Simulation summary

Compound, Space group, Case, Method, Remark, Formation energy [eV/atom], experimental value
ordered Sn0.5Si0.5O2, F-43m, -, LDA, doubtful: it includes the strain energy of another functional's geometry, -2.03, -
K2NaNb3Se9, P3m1, -, rSCAN, doubtful: it includes the strain energy of another functional's geometry, -0.88, -
Bi5SbS6, P3m1, -, PBE+D3(BJ), -, -0.35, -
Ga4N2PAs, Imm2, -, PBE+D3(BJ), -, 0.54, -
TiNb2N3, C2/m, C2/m ordered phase, r²SCAN, -, -1.42, -
LaLuAl2O6, I-42m, -, r²SCAN, -, -3.56, -
Cr3Ga, Pm-3n, -, PBE, -, -0.04, "formation enthalpy = -47.1 kJ/mol (give or take 0.019, by high-temperature direct synthesis calorimetry)"
InAlS3, R32, -, LDA, -, -0.95, -
ordered Cd1.5Mg0.5CoO3, P31m, -, r²SCAN, not the ground state, -1.37, -
Sn4Ge3, C2/m, -, PBE, -, 0.19, -
GeMoCSn, P3m1, -, PBE, -, 0.75, -
DyCo3Ga2, P6/mmm, -, PBE, -, -0.37, -
ordered Cd0.625Hg0.375Te, Pm, "Pm-ordered, unlike-pair fraction 54%", LDA, -, -0.27, -
ScGa2AlO6, Cm, -, PBE, -, -2.54, -
CeLaTa2S2, P4mm, -, SevenNet-l3i5 (machine-learned potential), -, -0.75, -
LiMoS2, R-3m, -, PBEsol, -, -0.86, -